Q: What does DFT (r2SCAN) give for orthorhombic TlPSSe$_{2}$ (space group Immm)?
A: The lowest optical-branch frequency at the BZ center (negative for an imaginary mode) is 14.99 cm⁻¹.

Q: What does DFT (r2SCAN) give for trigonal CsRb$_{2}$I$_{3}$ (space group P$\bar{3}$m1) (remark: without LO-TO splitting)?
A: The ω$_{max}$(Γ) is 89 cm⁻¹.

Q: What does GW (G₀W₀@HSE06) give for monoclinic dicalcium diarsenate (space group C2/m) (with the lattice vectors of Ca$_{2}$Ta$_{2}$O$_{7}$)?
A: The theoretical bandgap energy is 6.4 eV.

Q: What does r²SCAN+D3(BJ)-ATM give for cubic Sr$_{3}$PBr$_{3}$ (space group Pm$\bar{3}$m)?
A: The average volume per atom is 34 A^3/atom.

Q: What does hybrid DFT (HSE06) give for tetragonal Lu$_{2}$PdAg (space group P4/mmm) (ε = +1.5% along [110], all other strain components zero)?
A: The theoretical bandgap energy is 0.0 eV.

Task: estimate the hybrid DFT (HSE06) result for CsCaH2F (space group P4/mmm).
Answer: theoretical bandgap energy 4.2 eV

Q: What does HSE06+BSE give for tetragonal SrAg$_{2}$Se$_{2}$ (space group I4/mmm)?
A: The median optical transition energy is 4.120 eV.

Task: estimate the hybrid DFT (HSE06) result for tetragonal LiAsN$_{2}$ (space group I$\bar{4}$2d).
Answer: lowest optical-branch frequency at the BZ center (negative for an imaginary mode) 303.6 cm⁻¹

Q: What does rev-vdW-DF2 give for CdI2-type hafnium(IV) selenide (at 3 gigapascals) (remark: without LO-TO splitting)?
A: The ω$_{max}$(Γ) is 225 cm⁻¹.

Q: What does r²SCAN+D3(BJ) give for monoclinic SrCaBi$_{4}$O$_{8}$ (space group Cm) (remark: without LO-TO splitting)?
A: The ω$_{max}$(Γ) is 684 cm⁻¹.

Task: estimate the LAK result for Li2ZnSiTe4 (space group I-42m).
Answer: m$_{e}$* 0.26 mₑ

Task: estimate the hybrid DFT (HSE06) result for hexagonal NbVCN (space group P$\bar{6}$m2) (remark: doubtful: it includes the strain energy of another functional's geometry).
Answer: ΔE$_{f}$ -0.7 eV atom⁻¹

Q: What does DFT (r2SCAN) give for hexagonal GdSH (space group P6$_{3}$/mmc)?
A: The theoretical bandgap energy is 1.8 eV.

Q: What does r²SCAN+rVV10 give for Ti2ZnN (space group P63/mmc)?
A: The average volume per atom is 13 A^3/atom.

Task: estimate the DFT (r2SCAN) result for Cs2RhClBr5 (space group I4mm).
Answer: magnetization M 0.1 μB/atom

Task: estimate the DFT (r2SCAN) result for Lu3Sb2S (space group P-3m1) (on the lattice of Sc3Sb2S).
Answer: mean distance to the closest neighbouring atom 2.801 angstrom and mean bond length between the Lu site and its 6 nearest neighbours 2.834 angstrom

Task: estimate the hybrid DFT (HSE06) result for trigonal GaInAsSb (space group P3m1).
Answer: theoretical bandgap energy 0.0 eV

Task: estimate the DFT (PBEsol) result for rhombohedral AgCNS (space group R3m).
Answer: average volume per atom 22 A^3/atom
As measured, AgCNS (C2/c) has a volume of 18.00 Å³/atom (293 K, diffraction).

Q: What does DFT (r2SCAN) give for In5AlAs2Sb4 (space group P3m1) (+2% biaxial strain in the (0001) plane)?
A: The relative change in the (0001) interplanar spacing is -1.114 %.

Task: estimate the hybrid DFT (HSE06) result for tetragonal TaVMoRu (space group P4mm).
Answer: density of states N(E) averaged over approximately E$_{F}$ ± 0.2 eV 0.245 states/eV per atom, avg. Fermi velocity v$_{F}$ 4.680 10⁵ m/s, G$_{VRH}$ 127.7 GPa, Young's modulus E in the Hill approximation 330.0 GPa, c$_{11}$ 507.8 GPa and c$_{12}$ 137.6 GPa

Q: What does DFT (r2SCAN) give for trigonal MgHg$_{7}$SSe$_{7}$ (space group P3m1) (remark: doubtful: two programs disagree under PBEsol)?
A: The average volume per atom is 29 A^3/atom.

Q: What does WC give for Mo2Ru2CN (space group Pm)?
A: The theoretical bandgap energy is 0.0 eV.

Q: What does RPA@r²SCAN give for cubic Na$_{4}$BrCl$_{3}$ (space group Pm$\bar{3}$m)?
A: The ΔE$_{f}$ is -2.1 eV atom⁻¹.

Q: What does DFT (r2SCAN) give for CsK2Rb2F5 (space group C2/m) (-2% uniaxial strain along [001])?
A: The lowest optical-branch frequency at the BZ center (negative for an imaginary mode) is 50.06 cm⁻¹, the ⟨ε$_{∞}$⟩ is 2.072 and the static refractive index n(0) averaged over directions is 1.439.